Calculated properties

With rev-vdW-DF2, we obtain for Pb$_3$NbPO$_8$ [R3m, #160] (remark: doubtful) a directionally averaged hole effective mass (harmonic mean) of 3.072 m_0.
With GGA-PBEsol, we obtain for SrCaHf$_2$O$_6$ [I-42m, #121] a directionally averaged hole effective mass (harmonic mean) of 0.937 m_0.
Calculations on Ca$_2$PbMnO$_6$ [I4/m, #87] with GGA-PBEsol (remark: doubtful) yield a directionally averaged hole effective mass (harmonic mean) of 2.509 m_0.
With vdW-DF, we obtain for YInGa2O6 [P-3m1] a directionally averaged hole effective mass (harmonic mean) of 1.950 m_0.
With GGA-PBEsol, we obtain for BaCa2Sn3O9 [P4/mmm] (on the lattice of BaSr2Sn3O9) a directionally averaged hole effective mass (harmonic mean) of 1.451 m_0.
Calculations on OsPSb [Pmn2$_1$, #31] with BLYP yield a directionally averaged hole effective mass (harmonic mean) of 0.842 m_0.
Calculations on TiGeSiO$_6$ [P2, #3] (-1% uniaxial strain parallel to [010]) with GGA-PBEsol (remark: doubtful) yield a directionally averaged hole effective mass (harmonic mean) of 2.669 m_0.
With DFT-LDA, we obtain for cubic SZO (remark: doubtful) a directionally averaged hole effective mass (harmonic mean) of 1.201 m_0.
With GGA-PBEsol, we obtain for Pb$_3$ZrTi$_2$O$_9$ [Pm, #6] (-1% uniaxial strain parallel to [010]) (remark: doubtful) a directionally averaged hole effective mass (harmonic mean) of 0.514 m_0.
With GGA-PBEsol, we obtain for MgZn$_2$S$_2$Te [Imm2, #44] a directionally averaged hole effective mass (harmonic mean) of 0.581 m_0.
Calculations on ordered In$_{0.5}$Ga$_{0.5}$S [R3m, #160] ((0001) biaxial strain, ε = +1%) with PBE+D3(BJ) yield a directionally averaged hole effective mass (harmonic mean) of 0.283 m_0, a strain-induced change in total energy of 1.433 meV per atom and a ⟨σ$_∥$⟩ (tension positive) of 1.036 GPa.
Calculations on CuAu-ordered Ga$_{0.5}$Al$_{0.5}$N with PW91 yield a directionally averaged hole effective mass (harmonic mean) of 0.521 m_0.
With MS2, we obtain for Cs2Ca2Cl3Br3 [Pmm2] (remark: doubtful) a directionally averaged hole effective mass (harmonic mean) of 1.522 m_0.
Calculations on scandium niobate [P-4m2, #115] with rev-vdW-DF2 yield a directionally averaged hole effective mass (harmonic mean) of 1.289 m_0.
Calculations on InGa$_2$Al$_2$As$_5$ [Cm, #8] ((001) biaxial strain, ε = -1%) with r2SCAN meta-GGA yield a directionally averaged hole effective mass (harmonic mean) of 0.188 m_0, a strain-induced change in total energy of 2.080 meV per atom and a ⟨σ$_∥$⟩ (tension positive) of -1.343 GPa.
Calculations on RbKO$_8$Br$_2$ [R3m, #160] with DFT-LDA (remark: doubtful) yield a directionally averaged hole effective mass (harmonic mean) of 1.889 m_0.
Calculations on Mo2SSe3 [P3m1] (+2.4% uniaxial strain along [0001]) with GFN1-xTB (tight binding) (remark: doubtful: it relaxed to a cell whose proportions differ from the given one's by over 8%) yield a directionally averaged hole effective mass (harmonic mean) of 1.591 m_0, a strain-induced change in total energy of 2.265 meV per atom and a uniaxial stress (+ tensile, − compressive) of 1.409 GPa.
Calculations on palladium bromide [C2/c, #15] (strained +3.6% in shear between [001] and [010]) with PBE+D3(BJ) yield a directionally averaged hole effective mass (harmonic mean) of 1.629 m_0, a strain-induced change in total energy of 0.471 meV per atom and a shear stress τ of 0.157 GPa.
With DFT-LDA, we obtain for 3R-tungsten disulphide a directionally averaged hole effective mass (harmonic mean) of 0.637 m_0. Measurements on WS2 (single layer, P63/mmc) find a hole mass of 0.39 m_e (monolayer, film, 300 K, parabolic fit of ARPES bands).
With PBEsol+U, we obtain for ordered Mg$_{0.5}$Hg$_{0.5}$Se [R3m, #160] (under an applied pressure of 4.5 GPa) a directionally averaged hole effective mass (harmonic mean) of 0.138 m_0.
Calculations on ordered Cs$_{0.5}$K$_{0.5}$Cl [Cmcm, #63] with GGA-PBE (remark: doubtful) yield a directionally averaged hole effective mass (harmonic mean) of 2.801 m_0.
With PBE+D3(BJ), we obtain for W$_3$MoS$_4$Se$_4$ [P3m1, #156] (+1.2% uniaxial strain parallel to [1-100]) a directionally averaged hole effective mass (harmonic mean) of 0.794 m_0, a strain-induced change in total energy of 1.639 meV per atom and a uniaxial stress (+ tensile, − compressive) of 2.449 GPa.
With GGA-PBE, we obtain for CdHgBeTe$_3$ [P3m1, #156] (-0.75% uniaxial strain parallel to [1-100]) a directionally averaged hole effective mass (harmonic mean) of 0.128 m_0, a strain-induced change in total energy of 0.237 meV per atom and a uniaxial stress (+ tensile, − compressive) of -0.303 GPa.
With mBJ, we obtain for Sc$_2$GaAlN$_4$ [Pmm2, #25] a directionally averaged hole effective mass (harmonic mean) of 0.575 m_0.
With DFT-LDA, we obtain for sodium selenite [P321, #150] ((0001) biaxial strain, ε = +2.25%) a directionally averaged hole effective mass (harmonic mean) of 6.972 m_0.
Calculations on H$_2$SeO$_3$ [P1, #1] (under an applied pressure of 4 GPa) with GLLB-SC (remark: doubtful) yield a directionally averaged hole effective mass (harmonic mean) of 2.215 m_0.
Calculations on ordered In$_{0.5}$Ga$_{0.5}$N [Cm, #8] with GGA-PBEsol yield a directionally averaged hole effective mass (harmonic mean) of 0.172 m_0.
Calculations on MgZnSc$_4$O$_8$ [F-43m, #216] with GLLB-SC yield a directionally averaged hole effective mass (harmonic mean) of 1.356 m_0.
With r2SCAN meta-GGA, we obtain for RbAgO [I4/mmm, #139] (-1.5% equibiaxial strain in (001), other strain components zero) (remark: doubtful) a directionally averaged hole effective mass (harmonic mean) of 3.666 m_0.
Calculations on AlBN2 [Pmm2] (at 6 GPa) with r2SCAN meta-GGA yield a directionally averaged hole effective mass (harmonic mean) of 1.202 m_0.
With optB88-vdW, we obtain for YScInN3 [P3m1] (remark: doubtful) a directionally averaged hole effective mass (harmonic mean) of 0.550 m_0.
With GGA-PBEsol, we obtain for Ag3Cu2Cl5 [C2/m] (remark: doubtful) a directionally averaged hole effective mass (harmonic mean) of 1.785 m_0.